First-principles data

| Crystal | Symmetry | System | Method | Result | observed |
|---|---|---|---|---|---|
| PbBiO2Cl | Cmcm | - | r²SCAN | calculated smallest valence-to-conduction band gap at the same k-point 2.583 eV | optical gap = 2.45 eV (at an unstated temperature, by diffuse reflectance, on a powder) |
| monoclinic BiBO3(100) slab | P21/c, #14 | 12.4 Å thin film | PBEsol+D3(BJ) | EA 2.2 eV | - |
| MgCd3Zn2Te4S2 | Cm | - | HSE | cell volume per atom 29 A^3/atom | - |
| hexagonal TiS(11-20) slab | P63/mmc, #194 | 11.2 Å thin film | mBEEF | DOS near EF (about ±0.2 eV) 0.714 states/eV per atom | - |